r2SCAN meta-GGA run on face-centered cubic Sb finished: electronic DOS in a window of about ±0.2 eV centered on the Fermi energy = 0.681 states/eV per atom, average Fermi velocity = 14.26 10⁵ m/s
DFT-LDA run on Li2NbBiO6 (R3), uniaxially strained by +1% along [0001] finished: cell length a = 5.289 Å, lattice constant c = 14.11 Å, crystallographic density Dx = 6.003 g/cc, average nearest-neighbor distance ⟨dNN⟩ = 2.000 Å, d_min(Li–first shell) = 2.082 Å, maximum distance from Li to its first-shell neighbors = 2.280 Å
DFT (PBEsol) run on LiSn2C4 (Amm2) finished: electronic DOS in a window of about ±0.2 eV centered on the Fermi energy = 0.276 states/eV per atom
DFT (PBE) run on CaMg2Bi2 (P-3m1) finished: cell length a = 4.787 Å, lattice constant c = 7.726 Å, crystallographic density Dx = 5.487 g/cc, average nearest-neighbor distance ⟨dNN⟩ = 3.023 Å; vs measured: a = 4.733, c = 7.678 Å (CaAl2Si2 type, trigonal, 300 K, neutron powder diffraction), density = 5.8 g/cm³ (Al2CaSi2 type, direct density measurement)
DFT-LDA run on PbGeCTe, free-standing 2D crystal, +2% in-plane biaxial strain finished: electronic DOS in a window of about ±0.2 eV centered on the Fermi energy = 0.224 states/eV per atom, mean in-plane 2D stress (positive = tensile) = 4.723 N/m
DFT (PBEsol) run on Co4FePt3 (I4/mmm), +1% (001) biaxial strain finished: net spin moment = 1.4 μB/atom
r²SCAN+rVV10 run on wurtzite InP (P6_3mc) finished: elastic stiffness coefficient c33 = 139.2 GPa, elastic stiffness coefficient c44 = 27.79 GPa, Poisson's ratio (Voigt–Reuss–Hill average) = 0.294, empirically estimated Vickers hardness = 5.095 GPa, polycrystalline longitudinal elastic wave velocity vl = 4.932 km s⁻¹, speed of sound (shear waves, polycrystal) = 2.665 km s⁻¹; vs measured: InP (F-43m): Poisson's ratio = 0.292 (isotropic average of measured elastic constants), longitudinal speed of sound = 5.13 km/s, transverse speed of sound = 3.1 km/s; InP (zincblende, F-43m): hardness = 520 kgf/mm²
SevenNet-l3i5 (machine-learned potential) run on Li2HfMoO6 (R-3) finished: lowest zone-centre optic mode frequency (negative when imaginary) = 109.6 cm⁻¹
PBE+U run on Na8Ag6Fe2O9 (P-3) finished: net spin moment = 0.0 μB/atom
DFT (PBE) run on Nb2O5 (Pbam), +0.75% biaxial strain in the (001) plane finished: maximum distance from Nb to its first-shell neighbors = 2.119 Å, (001) out-of-plane strain = 0.268 %
PET-OMat-S (machine-learned potential) run on Sr2NiWS6 (Fm-3m) finished: incompressibility = 69 GPa
WC run on HfO2 (P42/nmc), -2% biaxial strain in the (110) plane finished: lowest zone-centre optic mode frequency (negative when imaginary) = 107.7 cm⁻¹
PET-OMat-S+D3(BJ) (machine-learned potential) run on WSSe, sheet, +4% uniaxial strain along a shortest lattice vector, other dimensions held finished: strain energy = 17.39 meV atom⁻¹, uniaxial stress as force per unit width (positive for tension) = 4.462 N/m
DFT (PBEsol) run on Ca7La (P-6m2) finished: electronic DOS in a window of about ±0.2 eV centered on the Fermi energy = 1.501 states/eV per atom
DFT (PBEsol) run on Pd3AgCuIn (P3m1) finished: electronic DOS in a window of about ±0.2 eV centered on the Fermi energy = 0.363 states/eV per atom
DFT (PBEsol) run on ScGaP2O8 (P-4), +2% biaxial strain parallel to (001), zero out-of-plane strain finished: average electron effective mass = 0.73 m0